formula  symmetry  system  theory  remark  net magnetization [μ_B/atom]  experiment
TiVO4  #119  uniaxial [001] strain of +3.6%  DFT-PBE  -  0.17  -
AgCu2VO4  #15  -  DFT-r2SCAN  -  0.00  -
Ba2MnFeO6  P4/mmm  -  DFT-PBEsol  -  0.68  -
NaNiO2  #14  under biaxial strain of +3% in the (001) plane, other dimensions fixed  AM05  -  0.25  -
La2TiFeO6  #148  (0001)-plane biaxial strain: +2%  MS2  -  0.40  -
WMoCo6  #123  -  DFT-r2SCAN  -  0.27  -
CuFePt2F12  #2  uniaxial [100] strain of -0.75%  DFT-PBEsol  -  0.31  -
EuReSbBi  #139  -  DFT-PBE  -  1.66  -
Ca4Mn6O13  #42  -  DFT-r2SCAN  -  0.00  -
Fe2CoMn  #160  -  DFT-PBEsol  doubtful  0.97  -
Mn2SeTe  R-3m  +2.4% shear strain between [11-20] and [1-100]  DFT-PBEsol  -  0.00  -
WVS2Se2  #156  (0001)-plane biaxial strain: +2.4%  rev-vdW-DF2  -  0.13  -
Zr4MnP  #124  -  DFT-PBE  -  0.00  -
FeCo7  #123  +1.12% shear, axes [110] and [001]  DFT-PBE  -  1.75  -
Sr2CoSi2O7  P-421m  -  PBE+U  -  0.00  saturation moment per atom 0.2917 μB (single crystal, in a saturating field, 2 K, high-field magnetization up to 32 T)
VO2  #87  -  DFT (LDA)  -  0.33  -
Y2Ti2O3S3  P-4m2  -  DFT-PBEsol  -  0.08  -
Mn2AuGe  #123  -  DFT (LDA)  -  0.00  -
fcc Fe  -  -  DFT-r2SCAN  not the ground state  2.81  Fe (fcc, Fm-3m): saturation moment per atom 2.5 μB (film, metastable fcc, epitaxial, high-spin, lattice constant 3.65 A)
CoPd  P-6m2  +2.4% uniaxial strain along [11-20]  DFT-PBEsol  -  1.11  unstrained CoPd (alloy, Fm-3m): saturation moment per atom 1.165 μB (magnetic induction)
YCo4B  #191  moments aligned ferromagnetically  DFT-r2SCAN  -  0.78  YCo4B (P6/mmm): saturation moment per atom 0.45 μB (4.2 K, magnetization isotherms up to 9 T)
Ti3CrCN3  Cm  -  DFT-PBEsol  -  0.19  -
KV8O13  #1  -  PBE+U  -  0.04  -
Na2VAlO4  C2/m  spins ferromagnetic  DFT-r2SCAN  -  0.25  -
TiV2NbO8  #12  (010)-plane biaxial strain: +1%  DFT-HSE06  -  0.25  -
Fe2CoPd  #123  +3% shear, axes [100] and [001]  WC  -  1.83  -
HfVSiO6  #156  at 10 GPa  DFT-PBE  -  0.11  -
RuMn3O8  #6  uniaxial [100] strain of +1.6%  DFT-PBE  not the ground state; doubtful  0.58  -
RuCoNi2Al4  #166  (0001)-plane biaxial strain: +1.6%  DFT (LDA)  -  0.00  -
CdCl2-type NiCl2  R-3m  +2% biaxial strain in the (0001) plane  TASK  -  0.67  -
Cs2LiTiF6  #225  at 3 GPa  DFT-PBEsol  -  0.10  -
alpha-Cr2O3  -  under biaxial strain of +2% in the (10-10) plane, other dimensions fixed  WC  -  0.00  -